Computed values

formula & symmetry & case & method & remark & result & experimental value \\
\hline
Na2PdH4 & I4/mmm & neutral palladium vacancy defect, 28-atom cell & GGA-PBEsol & - & calculated largest eigenvalue gap in the neighborhood of the Fermi level 1.502 eV; calculated electronic gap between occupied and empty levels 1.502 eV & - \\
In2AlAsSb2 & Pm & neutral indium on the aluminum site (next to 2 As and 2 Sb), 24-atom cell & PBE0-1/3 & - & calculated largest eigenvalue gap in the neighborhood of the Fermi level 1.637 eV; calculated electronic gap between occupied and empty levels 1.637 eV & - \\
alpha-OsP4 & - & - & DD-r2SCANH & - & calculated largest eigenvalue gap in the neighborhood of the Fermi level 1.168 eV; calculated electronic gap between occupied and empty levels 1.168 eV & band gap 0.4 eV (r, CdP4 type, powder, 300 to 500 K, thermal gap, twice the resistivity activation energy, resistivity vs temperature) \\
Ga2Ti2O7 & P21/c & Zn substituting for Ga, 1 in 8 & RS-DDH & doubtful & calculated largest eigenvalue gap in the neighborhood of the Fermi level 3.015 eV & - \\
21R-SiC & - & tin substitutional on silicon (site 1 of 7), 14.3% Sn & GGA-PBEsol & - & calculated largest eigenvalue gap in the neighborhood of the Fermi level 0.593 eV; calculated electronic gap between occupied and empty levels 0.593 eV & undoped SiC (21R, R3m): band gap 2.86 eV (4.2 K, indirect, exciton gap (exciton binding energy not added)) \\
KP2BiSe6 & P21 & neutral Se vacancy (site 6 of 6), 40-atom cell & HSEsol & - & calculated largest eigenvalue gap in the neighborhood of the Fermi level 1.926 eV; calculated electronic gap between occupied and empty levels 1.926 eV & - \\
HfZr3O8 & C222 & niobium substitutional on zirconium (site 1 of 2), 1 in 12 & LDA & doubtful: the moment doesn't fit the electron count, so bands are partly filled on this k-mesh & calculated largest eigenvalue gap in the neighborhood of the Fermi level 3.467 eV; calculated electronic gap between occupied and empty levels 0.000 eV & - \\
SnC2N2S2 & P-1 & chlorine substitutional on sulfur (site 1 of 2), 1 in 8 & HSE & doubtful & calculated largest eigenvalue gap in the neighborhood of the Fermi level 1.875 eV & undoped SnC2N2S2 (P-1): optical gap 3.37 eV (powder, diffuse reflectance) \\
HfGe2SiO8 & Pm & neutral silicon vacancy defect, 48-atom cell & GW (G0W0@r2SCAN) & - & calculated largest eigenvalue gap in the neighborhood of the Fermi level 2.172 eV; calculated electronic gap between occupied and empty levels 1.249 eV & - \\
MgZnO2 & P-4m2 & neutral magnesium vacancy defect, 32-atom cell & GW (G0W0@r2SCAN) & doubtful & calculated largest eigenvalue gap in the neighborhood of the Fermi level 1.724 eV & MgZnO2 (alloy, P63mc): band gap 4.5 eV (film) \\
In6GaP7 & P1 & sulfur substitutional on phosphorus (site 2 of 4), 1 in 14 & LDA & - & calculated largest eigenvalue gap in the neighborhood of the Fermi level 0.241 eV; calculated electronic gap between occupied and empty levels 0.000 eV & - \\
BaSr2O3 & Immm & - & DD-r2SCANH & - & calculated largest eigenvalue gap in the neighborhood of the Fermi level 5.100 eV; calculated electronic gap between occupied and empty levels 5.100 eV & - \\
HgAl2S4 & I-4 & Zn substituting for Al (site 2 of 2), 1 in 16 & PBEsol+D3(BJ) & - & calculated largest eigenvalue gap in the neighborhood of the Fermi level 2.171 eV; calculated electronic gap between occupied and empty levels 0.000 eV & - \\
PtS & P4_2/m & tungsten substitutional on platinum (site 3 of 3), 1 in 16 & DSH & doubtful & calculated largest eigenvalue gap in the neighborhood of the Fermi level 0.319 eV & undoped PtS (P42/mmc): optical gap 1.4 eV (at an unstated temperature, by diffuse reflectance) \\
HfSn3S4Se4 & P3m1 & neutral tin vacancy defect (site 2 of 3), 36-atom cell & r2SCAN+D3(BJ) & - & calculated largest eigenvalue gap in the neighborhood of the Fermi level 0.787 eV; calculated electronic gap between occupied and empty levels 0.787 eV & - \\
KAuH3 & I4/mmm & copper substitutional on gold (4-fold site), 1 in 8 & r²SCAN & - & calculated largest eigenvalue gap in the neighborhood of the Fermi level 1.481 eV; calculated electronic gap between occupied and empty levels 1.481 eV & - \\
Ti2Fe2Rh2GaAl & P-4m2 & scandium substitutional on titanium (site 2 of 2), 1 in 8 & HSE & - & calculated largest eigenvalue gap in the neighborhood of the Fermi level 0.963 eV; calculated electronic gap between occupied and empty levels 0.000 eV & - \\
Ag13AlGa12O26 & R-3 & - & PBE0 & - & calculated largest eigenvalue gap in the neighborhood of the Fermi level 2.810 eV; calculated electronic gap between occupied and empty levels 2.810 eV & - \\
KCN & Pmmn & O substituting for N, 1 in 8 & r²SCAN & - & calculated largest eigenvalue gap in the neighborhood of the Fermi level 4.230 eV; calculated electronic gap between occupied and empty levels 0.830 eV & - \\
SnGeSi2O8 & P-4 & neutral silicon vacancy defect, 48-atom cell & HSE & doubtful & calculated largest eigenvalue gap in the neighborhood of the Fermi level 2.290 eV & - \\
Be3ZnS2Se2 & Cmm2 & neutral zinc self-interstitial, 32-atom cell & DD-r2SCANH & - & calculated largest eigenvalue gap in the neighborhood of the Fermi level 2.449 eV; calculated electronic gap between occupied and empty levels 2.449 eV & - \\
Sc2In3AlN6 & P31m & phosphorus substitutional on nitrogen (next to 3 In and 1 Sc), 1 in 18 & HSE & - & calculated largest eigenvalue gap in the neighborhood of the Fermi level 2.099 eV; calculated electronic gap between occupied and empty levels 2.099 eV & - \\
In2Ga3P3S3 & Pm & neutral gallium vacancy defect (next to 3 P and 1 S), 33-atom cell & HSE & doubtful & calculated largest eigenvalue gap in the neighborhood of the Fermi level 0.709 eV; cell spin magnetic moment 0.500 Bohr magnetons; maximum site-projected spin moment 0.144 Bohr magnetons & - \\
Cs2CuAuI6 & I4/mmm & neutral iodine vacancy defect (6-fold site), 30-atom cell & DD-r2SCANH & - & calculated largest eigenvalue gap in the neighborhood of the Fermi level 1.732 eV; calculated electronic gap between occupied and empty levels 1.027 eV; cell spin magnetic moment 1 Bohr magnetons; maximum site-projected spin moment 0.324 Bohr magnetons & - \\